1. Zn2Mn2Nb2O9 (space group P-3c1): HSE06 calculated band gap 3.02 eV
2. BaPd2In3 (space group #191), spin-orbit: if heavy: r²SCAN logarithmic mean energy of the phonons that couple in r2SCAN, with any correction for spin-orbit coupling 7.0 meV, London penetration depth without defects in r2SCAN, with any correction for spin-orbit coupling 46 nm, coherence length without defects in r2SCAN, with any correction for spin-orbit coupling 168 nm, spread of the superconducting gap over the Fermi surface in r2SCAN, with any correction for spin-orbit coupling 77 %, product of λ and the phonons' mean square energy in r2SCAN, with any correction for spin-orbit coupling 62 meV²
3. Ge2Te3 (space group #15), temperature: 300: Boltzmann equation in r2SCAN+rVV10 mean width of the phonons, as a share of their frequency, at 300 K by the Boltzmann equation in r2SCAN 2.11 %, share of the lattice thermal conductivity that is tunnelling between modes at 300 K by the Boltzmann equation in r2SCAN 12.77 %
4. PaRhAl5 (space group #123), (102) surface plane: r²SCAN work function 4.04 eV
5. CdInAsS (space group R3m): r2SCAN+rVV10 lattice thermal conductivity along a at 300 K by the Boltzmann equation in r2SCAN 12.88 W/(m K), lattice thermal conductivity along b at 300 K by the Boltzmann equation in r2SCAN 12.88 W/(m K), lattice thermal conductivity along c at 300 K by the Boltzmann equation in r2SCAN 12.32 W/(m K), free path beyond which half of the heat is carried at 300 K by the Boltzmann equation in r2SCAN 181.1 nm, mean lattice thermal conductivity with one isotope of each element at 300 K by the Boltzmann equation in r2SCAN 12.95 W/(m K), share of the heat-carrying phonons' scattering that is by four-phonon collisions at 300 K by the Boltzmann equation in r2SCAN 28.3 %
6. Be4Te3Se (space group I-42m), temperature: 900, bands: hse06, carriers: electrons, doping: 19: phonons at Γ and the response to a field (r2SCAN+rVV10) static permittivity, as AMSET was given it 8.1, polar phonon's effective energy 63 meV
7. orthorhombic rubidium tetrafluoroborate (space group #62): HSE06 net moment 0.00 μB per atom
8. SrAuGa (space group #44): r²SCAN volume 23.9 Å³ per atom
9. stannite-type Cu2ZnGeTe4: r2SCAN+rVV10 plasmonic quality −ε1/ε2 at 250 nm 0.00
10. Li5Ti2V3O10 (space group #2): r2SCAN+U (remark: without scattering by spins) lattice thermal conductivity along a at 300 K by the Boltzmann equation in r2SCAN+U 5.37 W/(m K), lattice thermal conductivity along b at 300 K by the Boltzmann equation in r2SCAN+U 6.45 W/(m K), lattice thermal conductivity along c at 300 K by the Boltzmann equation in r2SCAN+U 6.13 W/(m K), lattice thermal conductivity in its best direction at 300 K by the Boltzmann equation in r2SCAN+U 6.58 W/(m K), mean lattice thermal conductivity with one isotope of each element at 300 K by the Boltzmann equation in r2SCAN+U 5.80 W/(m K)
11. xenotime-type holmium arsenate: r2SCAN+rVV10 density 6.59 g/cm³, energy above competing phases 8 meV/atom
12. germanium monoxide (space group #19): r2SCANh energy of formation -1.16 eV per atom [experiment: GeO (phase not stated): formation enthalpy = -62.6 kcal/mol (298.15 K, brown form)]
13. clinopyroxene CaMgGe2O6: strained cells' levels (r2SCAN, without spin-orbit coupling) holes' deformation potential 1.5 eV
14. half-Heusler TiPtSn (space group #216): r²SCAN lattice thermal conductivity along a at 300 K by the Boltzmann equation in r2SCAN 18.57 W/(m K), lattice thermal conductivity along b at 300 K by the Boltzmann equation in r2SCAN 18.57 W/(m K), lattice thermal conductivity along c at 300 K by the Boltzmann equation in r2SCAN 18.57 W/(m K), free path beyond which half of the heat is carried at 300 K by the Boltzmann equation in r2SCAN 143.8 nm, mean lattice thermal conductivity with one isotope of each element at 300 K by the Boltzmann equation in r2SCAN 19.06 W/(m K), share of the heat-carrying phonons' scattering that is by four-phonon collisions at 300 K by the Boltzmann equation in r2SCAN 4.5 %
15. KHgSb (space group #194): r2SCAN+rVV10 density 5.98 g/cm³, energy above competing phases -52 meV/atom, cohesive energy 1.92 eV/atom, states at Fermi level 0.03 per eV per atom
16. Rb2Tl2Br5 (space group Ima2): r2SCAN+rVV10 net moment 0.00 μB per atom
17. Ba2SnTe3 (space group #15): r2SCAN+rVV10 shear modulus 15 GPa, Young's modulus 40 GPa
18. Hf7B6CN2 (space group #65), temperature: 300, mass of: Hf, mass: 45.0: Boltzmann equation in r2SCAN, with Hf's mass set to 45 (remark: without scattering by electrons; metallic, and in good metals electrons carry most of the heat; the lattice part leaves out scattering by electrons, so may be too high) mean lattice thermal conductivity at 300 K by the Boltzmann equation in r2SCAN, with one element's mass changed 28.65 W/(m K), mean lattice thermal conductivity with one isotope of each element at 300 K by the Boltzmann equation in r2SCAN, with one element's mass changed 30.65 W/(m K)
19. LuHgPb (space group #65): r²SCAN density 12.80 g/cm³, energy above competing phases 41 meV/atom, cohesive energy 2.87 eV/atom, states at Fermi level 0.55 per eV per atom
20. Al4GeO8 (space group #12): HSE06 lattice thermal conductivity in its best direction at 300 K by the Boltzmann equation in HSE06 40.69 W/(m K), rise in the lattice thermal conductivity in HSE06 at 300 K with one isotope of each element 1.46 %
21. LiMgAlH6 (space group #150): r2SCAN+rVV10 energy of formation -0.26 eV per atom [experiment: formation enthalpy = -186.4 kJ/mol]
22. SnWO4 (space group Pnna): HSE06 volume 13.9 Å³ per atom [experiment: volume = 13.65 Å³/atom (diffraction)]
23. TiZnGa2 (space group #123): r2SCAN with the coupling to phonons Sommerfeld coefficient γ in r2SCAN, with any correction for spin-orbit coupling 2.94 mJ/(mol K²)
24. La2YO3 (space group P-3m1): r²SCAN resistivity at 300 K of a square wire 8 nm wide in r2SCAN, with any correction for spin-orbit coupling 62.6 μΩ cm, Drude lifetime of the electrons at 300 K in r2SCAN, with any correction for spin-orbit coupling 4.5 fs, phonon-limited resistivity at 77 K by Ziman's formula 7.51 μΩ cm, plasma energy in r2SCAN, with any correction for spin-orbit coupling 4.69 eV, rise of the phonon-limited resistivity with temperature at 300 K in r2SCAN, with any correction for spin-orbit coupling 0.374 % per K, ratio of the highest to the lowest resistivity by direction in r2SCAN, with any correction for spin-orbit coupling 1.03
25. trititanium pentoxide (space group #12): r²SCAN bulk modulus 168 GPa
26. Ag2Nb4O11 (space group Cc): TASK calculated excess of the least direct gap over the band gap in TASK 0.02 eV
27. Sr2CuIn3 (space group #8): r²SCAN net moment 0.00 μB per atom
28. Ca2Cu2HfS5 (space group #12): PBE0 calculated band gap 1.79 eV
29. La3Cu2 (space group #148): r²SCAN volume 27.4 Å³ per atom
30. NbVO5 (space group #62), (100) surface plane: r²SCAN surface energy 0.47 J/m²
31. Hf3SnO8 (space group #1): a calculation of effective masses (r2SCAN on HSE06's structure, without spin-orbit coupling) density-of-states mass of the electrons 1.39 mₑ, density-of-states mass of the holes 6.17 mₑ, mean hole mass 2.97 mₑ, electrons' least distance to the next band, among the states near their edge 0.92 eV, electron mass in the lightest direction 0.92 mₑ, electron mass in the heaviest direction 2.92 mₑ
32. Ba8Sb10O27 (space group #148): r2SCAN, with independent particles film's extinction coefficient k at 248 nm 0.74, film's refractive index n at 248 nm 2.21